Simulation summary

With r2SCAN+rVV10, we obtain for WTa3SeTe7 [Pm] a volume of 25.9 Å³/atom. Calculations on tetragonal TiTaO$_{4}$ [P-4m2, No. 115] (pressure: 4.5 GPa) with PBEsol yield a volume of 9.8 Å³/atom. Calculations on rhombohedral LiNbS$_{3}$ [R-3, No. 148] (-0.75% [1-100] uniaxial strain) with PBEsol yield a volume of 18.8 Å³/atom. Calculations on tetragonal ordered In$_{0.5}$Al$_{0.5}$P [P-4m2, No. 115] with GFN1-xTB (tight binding) yield a volume of 23.8 Å³/atom. Calculations on zinc-blende Si$_{0.5}$Ge$_{0.5}$ with Tersoff (force field) yield a volume of 21.3 Å³/atom. Calculations on trigonal Se (selenium) [P3$_{1}$21, No. 152] ((0001) biaxial strain, ε = -1.5%) with PBE+D3(BJ) yield a volume of 23.9 Å³/atom. As measured, unstrained Se (P3221) has a volume of 27.10 Å³/atom (diffraction). With PET-OMat-S (machine-learned potential), we obtain for monoclinic ordered In$_{0.4}$Ga$_{0.4}$Al$_{0.2}$P [Cm, No. 8] ((010) biaxial strain, ε = -2%) a volume of 22.3 Å³/atom. Calculations on hexagonal Ti$_{3}$Mn$_{3}$Sn$_{2}$ [P-6m2, No. 187] (+0.5% [0001] uniaxial strain) with SevenNet-l3i5 (machine-learned potential) yield a volume of 16.1 Å³/atom. With PBEsol, we obtain for MnCdSb2S2 [Pm] (remark: doubtful) a volume of 21.6 Å³/atom. Calculations on stishovite (silica) [P4$_{2}$/mnm, No. 136] (-3% [100] uniaxial strain) with PBEsol yield a volume of 7.8 Å³/atom. In experiments on unstrained SiO2 (P42/mnm), the volume is 7.75 Å³/atom (diffraction). With PBE+D3(BJ)-ATM, we obtain for MgZnO2 [P-4m2] a volume of 12.0 Å³/atom. Calculations on orthorhombic Fe$_{2}$RhCo [Cmmm, No. 65] ((100) biaxial strain, ε = +1.5%) with MACE-MPA-0 (machine-learned potential) yield a volume of 12.8 Å³/atom. With r2SCAN+rVV10, we obtain for hexagonal ordered W$_{0.5}$Mo$_{0.5}$Se$_{2}$ [P-6m2, No. 187] (pressure: 4.5 GPa) a volume of 19.2 Å³/atom. With PBEsol, we obtain for Sr4GeSeTe4 [R3m] a volume of 32.9 Å³/atom. With rigid-ion Morse (force field), we obtain for tetragonal BaAl$_{2}$TiO$_{6}$ [I-42m, No. 121] (remark: doubtful: it relaxed to a cell whose proportions differ from the given one's by over 8%) a volume of 11.1 Å³/atom. Calculations on orthorhombic TiWSi$_{4}$ [F222, No. 22] ((001) biaxial strain, ε = -0.8%) with PET-OMAD-S (machine-learned potential) yield a volume of 13.4 Å³/atom.